Calculated properties

Compound & Symmetry & System & Theory & Remark & Result & experimental value \\
\hline
GeSiO$_4$ & Pmmm, orthorhombic & neutral Si-on-Ge antisite defect (SiGe) (site 2 of 2), 36-atom cell, from the pure elements & SevenNet-l3i5 (machine-learned potential) & - & formation energy -3.1 eV & - \\
Sb$_2$SeTe$_2$ & R3m, rhombohedral & two-dimensional structure, 1 layer & LDA & doubtful & electron affinity 4.3 eV & - \\
Sc3AlIn2N6 & Cm & - & GGA-PBEsol & - & formation energy -1.1 eV/atom & - \\
MoTiN$_2$ & P$\bar{6}$, hexagonal & - & GGA-PBEsol & - & density of states within about 0.4 eV of the Fermi level 0.295 states/eV per atom & - \\
LaSrGe$_4$ & P6/mmm, hexagonal & (11$\bar{2}$0) facet, 6.6 Å film & revPBE & doubtful: it includes the strain energy of another functional's geometry & surface energy 0.3 J/m2 & - \\
InBP$_2$ & P3m1, trigonal & (11$\bar{2}$0) facet, 7.2 Å film & r²SCAN & - & electron affinity 4.1 eV & - \\
Si & R-3m & neutral O interstitial, under -2% of biaxial strain in the (111) plane, 32-atom cell & HSE06@PBE & - & theoretical widest gap near the Fermi level 1.076 eV; theoretical gap between filled and empty levels 1.076 eV & undoped Si (phase not stated): band gap = 1.12 eV (near room temperature) \\
As$_2$FeAlO$_6$ & R3m, rhombohedral & neutral O interstitial (O$_{i}$), 40-atom cell, from the pure elements & LDA & doubtful: it includes the strain energy of another functional's geometry & formation energy -0.2 eV & - \\
half-Heusler RuNbSb & F$\bar{4}$3m, cubic & (110) facet, 6.6 Å film & r²SCAN & - & mean distance to the nearest neighbour 2.582 Å; distance between the film's outermost nuclei 4.691 Å; shortest distance between two atoms 2.499 Å & - \\
HgZnS2 & R3m & - & r²SCAN & - & theoretical band gap 0.8 eV & - \\
CrNaSe$_2$ & R$\bar{3}$m, rhombohedral & - & MACE-MPA-0 (machine-learned potential) & - & formation energy -0.8 eV/atom & - \\
SnGeSeTe & R3m, rhombohedral & - & GGA-PBEsol & - & lattice constant a 4.175 Å; lattice constant c 20.84 Å & - \\
GaAu & Pnma, orthorhombic & (001) facet, 6.5 Å film & optB88-vdW & doubtful & density of states within about 0.2 eV of the Fermi level 0.289 states/eV per atom & - \\
WMoO6 & Pm & - & rVV10 & - & volume 13 Å³/atom & - \\
TlLi$_3$Se$_3$ & Pm$\bar{3}$m, cubic & - & GGA-PBE & - & volume 25 Å³/atom & - \\
MnZnF4 & Cmmm & neutral F vacancy (next to 2 Mn and 1 Zn), 24-atom cell, from the pure elements & GGA-PBE & - & formation energy 4.8 eV & - \\
double perovskite OsLiBa$_2$O$_6$ & - & - & GGA-PBEsol & - & theoretical band gap 0.0 eV & - \\
orthorhombic yttrium chromite & - & (100) facet, 11.0 Å film & GGA-PBEsol & not the ground state & ionization potential 3.9 eV & - \\
Al$_{11}$La$_3$ & C2/m, monoclinic & Ge atom occupying an Al lattice site (GeAl) (12-fold site), 1 in 22 & GGA-PBEsol & - & substitution energy 0.1 eV & - \\
CuAu-ordered silver indium selenide & - & - & GGA-PBE & - & volume 29 Å³/atom & AgInSe2 (I-42d): volume = 27.00 Å³/atom (diffraction) \\
PdPtGe$_2$ & Pmn2$_1$, orthorhombic & (010) facet, 11.6 Å film & GGA-PBE & - & work function 4.6 eV & - \\
Fe$_3$Pt & - & (111)-oriented film, about 8 Å thick, with Ni for the outermost Pt & GGA-PBEsol & - & theoretical band gap 0.0 eV & - \\
CuPt-ordered Ga$_2$AsSb & - & neutral Li interstitial (Li$_{i}$), 52-atom cell, from the pure elements & r²SCAN & - & formation energy 0.0 eV & - \\
WMo2Si6 & Immm & - & RPBE & - & theoretical band gap 0.0 eV & - \\
Sb4SeTe5 & C2/m & sheet, 2 layers & LAK & - & electron affinity 4.1 eV & - \\
ZrHfSi$_2$O$_8$ & I$\bar{4}$m2, tetragonal & Sb atom occupying a Si lattice site (SbSi) (site 2 of 2), 1 in 6 & AM05 & doubtful: it includes the strain energy of another functional's geometry & substitution energy 7.8 eV & - \\
TiGe$_2$O$_6$ & C2, monoclinic & - & SevenNet-l3i5+D3(BJ) (machine-learned potential) & doubtful: the cell and its end members may not have kept one structure & energy of mixing from TiO2 and GeO2 in the P3221 structure -4.712 meV/atom & - \\
BeZn2S2Te & Imm2 & (010) surface, 3.9 Å film & HSE06@PBE & - & ionization potential 5.2 eV & - \\
PtCrTe$_2$ & P$\bar{3}$m1, trigonal & (11$\bar{2}$0) facet, 4.2 Å film & GGA-PBEsol & - & magnetic moment 0.6 μB/atom & - \\
AlInO$_3$ & C2/m, monoclinic & (100) facet, 18.9 Å film & WC & - & electron affinity 4.3 eV & - \\
Ga$_2$InP$_3$ & P2$_1$, monoclinic & neutral vacant In site (VIn), 24-atom cell, from the pure elements & GGA-PBEsol & doubtful & formation energy 3.8 eV & - \\
NiPt$_2$Fe & Pmmm, orthorhombic & (110) facet, 6.5 Å film & GGA-PBEsol & - & magnetic moment 1.1 μB/atom & - \\